tetragonal MoCaO4 [No. 125] was studied in WC, where its E_form equals -2.7 eV atom⁻¹. In the lab, MoCaO4 (I41/a) shows a formation enthalpy of -1546 kJ/mol, or -2.671 eV/atom (298 K, Kubaschewski's thermochemical tables).
The (001) surface plane of monoclinic Pt5Ge2 [No. 15] (film 11.1 angstroms in thickness) was studied in HISS, where its work function Φ equals 4.9 eV.